{"formula": "CdZnTe2", "sg": "R3m, No. 160", "case": "(11-20) surface plane, 4.5 Å slab", "xc": "PBE", "ionisation energy [eV]": 5.43}
{"formula": "3R-WS2", "sg": "R3m", "case": "sheet, 3 layers", "xc": "rSCAN", "remark": "doubtful", "ionisation energy [eV]": 5.26, "measured": "WS2 (R3m): ionisation energy = 5.74 eV (film, 1 layer)"}
{"formula": "Zn5S3Se2", "sg": "R3m, No. 160", "case": "(11-20) surface plane, 3.9 Å slab", "xc": "PBEsol", "ionisation energy [eV]": 6.01}
{"formula": "zincblende gallium monophosphide", "case": "(110) surface plane, 9.7 Å slab", "xc": "PBEsol", "ionisation energy [eV]": 5.34, "measured": "ionisation energy = 5.98 eV (single crystal, (110) face, 1x1 surface)"}
{"formula": "GaSb", "case": "(110) film, about 9 Å thick, with As for the outermost Sb", "xc": "LDA", "ionisation energy [eV]": 4.90}
{"formula": "Ge2N2O", "sg": "Cmc21", "case": "(110) surface, 9.8 Å film", "xc": "PBEsol", "ionisation energy [eV]": 6.59}
{"formula": "WMoTe4", "sg": "Cm, No. 8", "case": "two-dimensional (2D) nanosheet, 2 layers thick", "xc": "HSE06", "remark": "doubtful", "ionisation energy [eV]": 5.11}
{"formula": "CuPt-ordered In2PAs", "case": "(11-20) surface plane, 8.5 Å slab", "xc": "LDA", "ionisation energy [eV]": 5.25}
{"formula": "LiAuI4", "sg": "P2_1/c, No. 14", "case": "two-dimensional (2D) nanosheet, 2 layers thick", "xc": "r2SCAN+D3(BJ)", "ionisation energy [eV]": 6.29}
{"formula": "Cd2MgSeTe2", "sg": "P3m1, No. 156", "case": "(11-20) surface plane, 6.8 Å slab", "xc": "PBE", "ionisation energy [eV]": 5.54}
{"formula": "stishovite (SiO2)", "sg": "P42/mnm", "case": "(110) surface, 11.9 Å film", "xc": "LDA", "ionisation energy [eV]": 8.25, "measured": "SiO2 (amorphous): ionisation energy = 9.4 eV"}
{"formula": "CsCl-type RbBr", "sg": "Pm-3m", "case": "(110) surface, 11.5 Å film", "xc": "PBE+D3", "ionisation energy [eV]": 5.28}
{"formula": "Mg3Zn2O5", "sg": "Immm", "case": "(010) surface, 4.3 Å film", "xc": "PBE", "ionisation energy [eV]": 5.21}
{"formula": "Cu4OSe", "sg": "P-43m, No. 215", "case": "(110) surface plane, 13.2 Å slab", "xc": "r2SCAN+rVV10", "ionisation energy [eV]": 5.28}
{"formula": "Al5P3As2", "sg": "R3m, No. 160", "case": "(11-20) surface plane, 5.9 Å slab", "xc": "PBEsol", "ionisation energy [eV]": 5.47}
{"formula": "cubic cadmium(II) telluride", "case": "(110) surface plane, 7.0 Å slab", "xc": "HSE06@PBE", "ionisation energy [eV]": 5.72, "measured": "ionisation energy = 5.78 eV ((110) face, photothreshold)"}
{"formula": "InGaAs2", "sg": "Pmn21", "case": "(100) surface, 8.3 Å film", "xc": "PBEsol", "ionisation energy [eV]": 4.97}
{"formula": "rocksalt stannous telluride", "sg": "Fm-3m, No. 225", "case": "(001) surface plane, 6.3 Å slab", "xc": "r2SCAN", "ionisation energy [eV]": 4.08}
{"formula": "zincblende magnesium telluride", "case": "(110) surface plane, 11.5 Å slab", "xc": "HSE06@PBE", "ionisation energy [eV]": 6.27}
{"formula": "In3AlP4", "sg": "Cm, No. 8", "case": "(010) surface plane, 8.3 Å slab", "xc": "r2SCAN+rVV10", "ionisation energy [eV]": 5.65}
{"formula": "MgZn2Se3", "sg": "P3m1, No. 156", "case": "(11-20) surface plane, 8.1 Å slab", "xc": "HSE06", "ionisation energy [eV]": 6.49}
{"formula": "Sc2CS", "sg": "P3m1, No. 156", "case": "(11-20) surface plane, 5.7 Å slab", "xc": "PBEsol", "ionisation energy [eV]": 3.29}
{"formula": "InGaO3", "sg": "R-3", "case": "(0001) surface, 14.3 Å film", "xc": "WC", "ionisation energy [eV]": 6.15}
{"formula": "HfSiC2", "sg": "R3m, No. 160", "case": "(11-20) surface plane, 5.0 Å slab", "xc": "PBE", "ionisation energy [eV]": 3.69}